{"compound": "BiBr₆CsGe", "space_group": "P312, No. 149", "system": "(112̄0) slab, 14.5 Å thin film", "method": "HSE12s", "remark": "doubtful: it includes the strain energy of another functional's geometry", "surface energy per unit area [J/m^2]": 0.09}
{"compound": "AgGa₂Pt₃", "space_group": "P4/mmm, No. 123", "system": "(110) slab, 6.1 Å thin film", "method": "PBEsol", "remark": "doubtful", "workfunction [eV]": 4.88}
{"compound": "Cl₂Pd", "system": "2D sheet", "method": "r2SCAN", "ionization potential (IP) [eV]": 6.72}
{"compound": "BiO₆Pb₂Ru", "space_group": "P2₁/c, No. 14", "system": "(001) slab, 16.6 Å thin film", "method": "PBEsol", "remark": "not the ground state", "magnetic moment per atom [Bohr magnetons per atom]": 0.27}
{"compound": "AgCu₇", "space_group": "Fmmm, No. 69", "system": "Zn dopant on an Ag site (Zn_Ag), substitution level 1/4", "method": "r2SCAN", "DOS within ~0.4 eV of EF [states/eV per atom]": 0.285}
{"compound": "BeCdSSe", "space_group": "P3m1, No. 156", "system": "neutral Cd vacancy (V_Cd), supercell size: 36 atoms", "method": "HSE06", "remark": "doubtful: the k-mesh, or the interpolation on it, may be too coarse", "computed largest energy gap near the Fermi level [eV]": 1.961}
{"compound": "PtRh₂", "space_group": "I4/mmm, No. 139", "system": "(101) slab, 10.5 Å thin film", "method": "v2-sregTM", "workfunction [eV]": 4.88}
{"compound": "GeIr", "space_group": "P2₁3, No. 198", "method": "SevenNet-0 (machine-learned potential)", "V/N [Å^3/atom]": 14.9, "lab value": "GeIr (Pnma): volume = 15.37 Å³/atom (diffraction)"}
{"compound": "As₂Ca₂PSr", "space_group": "Amm2, No. 38", "method": "HSE06", "E_form [eV per atom]": -1.19}
{"compound": "quartz-type GeO₂", "system": "Bi dopant on a Ge site (Bi_Ge), substitution level 1/9", "method": "r²SCAN+D3(BJ)", "energy of substitution [eV]": 3.68}
{"compound": "ordered PbSe₀.₂₅Te₀.₇₅", "space_group": "Pm, No. 6", "method": "optB88-vdW", "computed largest energy gap near the Fermi level [eV]": 0.281, "computed E_gap (HOMO-LUMO) [eV]": 0.281}
{"compound": "FeNa₂Se₂", "space_group": "Ibam, No. 72", "system": "Ga dopant on a Fe site (Ga_Fe), substitution level 1/6", "method": "WC", "remark": "not the ground state", "total magnetic moment per cell [μ_B]": 19, "largest on-site spin moment [μ_B]": 3.103}
{"compound": "Ta4VCrC4", "space_group": "R-3m", "system": "neutral H interstitial, 40-atom cell, from the pure elements", "method": "PET-OMat-S (machine-learned potential)", "defect formation enthalpy ΔHf [eV]": 0.00}
{"compound": "ordered CdSe₀.₂Te₀.₈", "space_group": "Imm2, No. 44", "system": "(100) slab, 9.1 Å thin film", "method": "HISS", "computed minimum direct band gap [eV]": 2.482, "lab value": "bulk CdSe0.2Te0.8 (alloy, F-43m): band gap = 1.43 eV (photoluminescence)"}
{"compound": "Zr2Ir6B", "space_group": "Fm-3m", "system": "(111) surface, 18.6 Å film", "method": "HSEsol", "workfunction [eV]": 5.39}
{"compound": "SSeSn", "space_group": "R3m, No. 160", "method": "LDA", "computed largest energy gap near the Fermi level [eV]": 0.475, "computed E_gap (HOMO-LUMO) [eV]": 0.475, "lab value": "SSeSn (alloy, P-3m1): band gap = 1.59 eV (nanostructure, diffuse reflectance)"}